{"formula": "MoTiSiGe", "sg": "#25", "case": "As replacing Ge, 1 out of 8", "xc": "DFT-HSE06", "density of states within about 0.4 eV of the Fermi energy [states/eV per atom]": 0.445}
{"formula": "Rh8Cr", "sg": "#139", "case": "neutral Cr-on-Rh antisite (next to 2 Cr and 10 Rh), 27-site supercell", "xc": "DFT-HSE06", "density of states within about 0.4 eV of the Fermi energy [states/eV per atom]": 0.688, "spin polarization near the Fermi level [%]": -21.00, "total magnetization of the cell [μB]": 0.903, "largest single-site spin moment (m_max) [μB]": 3.232}
{"formula": "Y5Ir4Pd", "sg": "P4/mmm", "case": "neutral Ir-on-Pd antisite, 40-atom cell", "xc": "DFT-PBEsol", "density of states within about 0.4 eV of the Fermi energy [states/eV per atom]": 0.466}
{"formula": "TiSTe", "sg": "#10", "xc": "DFT (LDA)", "density of states within about 0.4 eV of the Fermi energy [states/eV per atom]": 0.457}
{"formula": "TiHf2Te6", "sg": "#164", "case": "I replacing Te (site 1 of 3), 1 out of 24", "xc": "rev-vdW-DF2", "density of states within about 0.4 eV of the Fermi energy [states/eV per atom]": 0.402}
{"formula": "In3Ag2RhLa3", "sg": "#157", "case": "neutral La vacancy, 27-site supercell", "xc": "SOGGA", "density of states within about 0.4 eV of the Fermi energy [states/eV per atom]": 0.838}
{"formula": "Mg2ZrAgAuGa2", "sg": "P2/m", "xc": "vdW-DF3-opt2", "density of states within about 0.4 eV of the Fermi energy [states/eV per atom]": 0.443}
{"formula": "ordered Hf1.5Zr0.5BiP", "sg": "#156", "case": "Sb replacing Bi (next to 6 Hf), Sb doping level: 25%", "xc": "DFT-HSE06", "density of states within about 0.4 eV of the Fermi energy [states/eV per atom]": 0.241}
{"formula": "Co2Pt4AuCu", "sg": "P4mm", "case": "Fe substituting for Co (site 2 of 2), 25% Fe", "xc": "SCAN+rVV10", "density of states within about 0.4 eV of the Fermi energy [states/eV per atom]": 0.660, "spin polarization near the Fermi level [%]": -30.92, "total magnetization of the cell [μB]": 11.67, "largest single-site spin moment (m_max) [μB]": 3.375}
{"formula": "HfZrIr6B", "sg": "F-43m", "xc": "LAK", "density of states within about 0.4 eV of the Fermi energy [states/eV per atom]": 0.341}
{"formula": "TaPt9Cu2", "sg": "P4/mmm", "xc": "DFT-HSE06", "density of states within about 0.4 eV of the Fermi energy [states/eV per atom]": 0.640}
{"formula": "Bi3Pd12Zr", "sg": "#123", "case": "neutral Bi vacancy (site 2 of 2), 32-site supercell", "xc": "DFT-PBEsol", "density of states within about 0.4 eV of the Fermi energy [states/eV per atom]": 0.500}
{"formula": "Al3Pd2PtZr3", "sg": "#157", "case": "Ni replacing Pd, 1 out of 6", "xc": "SG4", "density of states within about 0.4 eV of the Fermi energy [states/eV per atom]": 0.637}
{"formula": "Ni3CoFe", "sg": "#156", "xc": "DFT-HSE06", "density of states within about 0.4 eV of the Fermi energy [states/eV per atom]": 0.467, "spin polarization near the Fermi level [%]": -53.30, "largest single-site spin moment (m_max) [μB]": 3.183}
{"formula": "L12 Pt3Mn", "sg": "#221", "xc": "HSE12", "density of states within about 0.4 eV of the Fermi energy [states/eV per atom]": 0.373, "largest single-site spin moment (m_max) [μB]": 4.375, "measured": "ordered moment 3.6 μB (for Mn, 77 K, neutron diffraction with magnetization)"}
{"formula": "In3Ir", "sg": "#62", "xc": "HSEsol", "density of states within about 0.4 eV of the Fermi energy [states/eV per atom]": 0.302}